DFT results

* nickel (Ni): r²SCAN+rVV10 near-Fermi-level density of states (DOS, window half-width ≈ 0.2 eV) 1.261 states/eV per atom, Fermi velocity averaged over the Fermi surface 3.469 10⁵ m/s, degree of spin polarisation around EF -77.40 %, largest single-site spin moment (m_max) 0.737 Bohr magnetons, unscreened plasma energy averaged over polarisation directions 7.787 eV, directionally averaged resistivity–mean free path product 4.393 10⁻¹⁶ Ω m² [measured: ordered moment 0.6 μB (fcc, for Ni, 0 K, neutron diffraction), plasma energy 4.88 eV (Drude fit by eye to infrared optical constants); Ni (Fm-3m): product of resistivity and mean free path 18.3 10⁻¹⁶ Ω m² (film, 295 K, by Fuchs' model, Fuchs-Sondheimer fit of resistivity against thickness)]
* PbLaFe2O6 (space group R32, No. 155): PBEsol+U near-Fermi-level density of states (DOS, window half-width ≈ 0.2 eV) 0.102 states/eV per atom, degree of spin polarisation around EF 99.63 %, largest single-site spin moment (m_max) 3.634 Bohr magnetons
* Co2Cu (space group I4/mmm): GGA-PBEsol near-Fermi-level density of states (DOS, window half-width ≈ 0.2 eV) 0.964 states/eV per atom, Fermi velocity averaged over the Fermi surface 3.358 10⁵ m/s, degree of spin polarisation around EF -67.20 %, largest single-site spin moment (m_max) 1.616 Bohr magnetons
* Cr2CN (space group P-6m2, No. 187), (10-10)-plane biaxial strain: +2.4%, cell clamped out of plane: GGA-PBE near-Fermi-level density of states (DOS, window half-width ≈ 0.2 eV) 0.492 states/eV per atom
* SiGe (space group I-4m2, No. 119): r²SCAN+SOC near-Fermi-level density of states (DOS, window half-width ≈ 0.2 eV) 0.335 states/eV per atom
* Ti2SeS (space group Imm2, No. 44), under biaxial strain of +1.5% in the (100) plane: GGA-PBE (remark: doubtful) near-Fermi-level density of states (DOS, window half-width ≈ 0.2 eV) 0.205 states/eV per atom
* FeCoPd2 (space group Cmmm): PW91 near-Fermi-level density of states (DOS, window half-width ≈ 0.2 eV) 0.934 states/eV per atom, Fermi velocity averaged over the Fermi surface 2.964 10⁵ m/s, degree of spin polarisation around EF -70.08 %, largest single-site spin moment (m_max) 3.042 Bohr magnetons
* MgPbB4C4 (space group P2/m, No. 10): GGA-PBE near-Fermi-level density of states (DOS, window half-width ≈ 0.2 eV) 0.113 states/eV per atom
* ZrCd2 (space group I4/mmm, No. 139), under biaxial strain of +3% in the (001) plane: GGA-PBE near-Fermi-level density of states (DOS, window half-width ≈ 0.2 eV) 0.729 states/eV per atom, Fermi velocity averaged over the Fermi surface 4.705 10⁵ m/s, ΔE vs. the undeformed cell 10.49 meV per atom, average in-plane stress (tensile positive) 2.543 GPa
* Cs2AuAlI6 (space group P4/mmm, No. 123): GGA-PBEsol (remark: doubtful: the k-mesh, or the interpolation on it, may be too coarse) near-Fermi-level density of states (DOS, window half-width ≈ 0.2 eV) 0.093 states/eV per atom
* CoFe (space group R-3m, No. 166), P = 7.5 GPa: GGA-PBE near-Fermi-level density of states (DOS, window half-width ≈ 0.2 eV) 1.171 states/eV per atom, Fermi velocity averaged over the Fermi surface 2.806 10⁵ m/s, degree of spin polarisation around EF -41.26 %, largest single-site spin moment (m_max) 2.368 Bohr magnetons, enthalpy relative to the CsCl-type phase 114.9 meV per atom [measured: Fe0.5Co0.5 (alloy) at ambient pressure: ordered moment 2.9 μB (for Fe, neutron diffraction)]
* NbSSe, free-standing 2D crystal, in-plane εxx = εyy = +1%: r²SCAN near-Fermi-level density of states (DOS, window half-width ≈ 0.2 eV) 0.950 states/eV per atom, ΔE vs. the undeformed cell 2.621 meV per atom, mean in-plane 2D stress (positive = tensile) 1.342 N/m
* Ta2SiGe (space group Pmm2, No. 25): GGA-PBEsol near-Fermi-level density of states (DOS, window half-width ≈ 0.2 eV) 0.361 states/eV per atom, Fermi velocity averaged over the Fermi surface 6.923 10⁵ m/s, polycrystalline shear modulus in the Voigt-Reuss-Hill approximation 55.33 GPa, E_VRH 151.1 GPa, Hill-averaged Poisson ratio 0.366, speed of sound (longitudinal, polycrystalline) 4.675 km s⁻¹
* MnFeCo2Ni4 (space group Pmm2, No. 25): GGA-PBEsol near-Fermi-level density of states (DOS, window half-width ≈ 0.2 eV) 1.082 states/eV per atom, degree of spin polarisation around EF -4.53 %, largest single-site spin moment (m_max) 2.733 Bohr magnetons
* aluminum (Al): RPBE near-Fermi-level density of states (DOS, window half-width ≈ 0.2 eV) 0.392 states/eV per atom, Fermi velocity averaged over the Fermi surface 14.95 10⁵ m/s, polycrystalline shear modulus in the Voigt-Reuss-Hill approximation 31.28 GPa, E_VRH 82.57 GPa, elastic stiffness constant C11 111.7 GPa, elastic stiffness constant C12 58.78 GPa [measured: shear modulus 25 GPa (approximate), Young's modulus 70 GPa (thin rod), C11 105.6 GPa (single crystal, 298 K), C12 60.7 GPa (fcc, single crystal)]
* MoTe2, sheet: GGA-PBEsol near-Fermi-level density of states (DOS, window half-width ≈ 0.2 eV) 0.233 states/eV per atom